Simulation summary

| compound | space group | case | measured | functional | result |
|---|---|---|---|---|---|
| Ca2VCrF10 | No. 2 | 6 GPa | - | DFT-r2SCAN | volume 12.3 Å³ per atom |
| PtPd2NiGe4 | No. 6 | +4.5% uniaxial deformation along [001], cell otherwise fixed | - | PET-OMat-S (machine-learned potential) | energy relative to the unstrained structure 15.04 meV/atom; axial stress under uniaxial loading (tensile positive) 6.399 GPa |
| Rb2SrCdAs2 | No. 115 | - | - | r²SCAN+D4+SOC | electron effective mass m* 0.14 m_e |
| Rb3TeO3F3 | R3 | - | - | DFT (LDA) | volume 17.8 Å³ per atom |
| La2Fe2O3S2 | No. 139 | ε_[110] = +1.2%, uniaxial | - | DFT-PBEsol | volume 15.6 Å³ per atom |
| C6H3F3 | No. 15 | 6 GPa | C6H3F3 (C2/c) at ambient pressure: volume 11.65 Å³/atom (233 K, diffraction) | rVV10 | volume 8.5 Å³ per atom |
| Ga4AlAs5 | No. 82 | - | - | DFT-PBEsol | E_f -0.33 eV per atom |
| InGa2 | No. 139 | - | - | PET-MAD-S 1.6 (machine-learned potential) | volume 20.7 Å³ per atom |